| Formula | Symmetry | Theory | net magnetization [μB per atom] | experiment |
|---|---|---|---|---|
| Rb2ZrBr6 | Fm-3m | r2SCAN+rVV10 | 0.00 | - |
| rhombohedral Ba$_{2}$ISb | R$\bar{3}$m, #166 | r2SCAN+rVV10 | 0.00 | - |
| tetragonal MgIn$_{2}$S$_{4}$ (magnesium indium sulfide) | I$\bar{4}$2m, #121 | DFT-r2SCAN | 0.00 | - |
| vacancy-ordered double perovskite Rb2ZrCl6 | Fm-3m | r2SCAN+rVV10 | 0.00 | - |
| Cs2TiCl6 | Fm-3m | r2SCAN+rVV10 | 0.00 | - |
| monoclinic AgGa$_{2}$ITe$_{3}$ | Cm, #8 | r2SCAN+rVV10 | 0.00 | - |
| chalcopyrite MgN$_{2}$Si | - | DFT-r2SCAN | 0.00 | - |
| orthorhombic LaMnSi$_{2}$ (lanthanum manganese silicide) | Cmcm, #63 | DFT-r2SCAN | 0.00 | saturation moment per atom = 0.45 μB (powder, 4.2 K, magnetisation extrapolated to infinite field) |
| Mg2VN3 | Cmc21 | DFT-r2SCAN | 0.00 | - |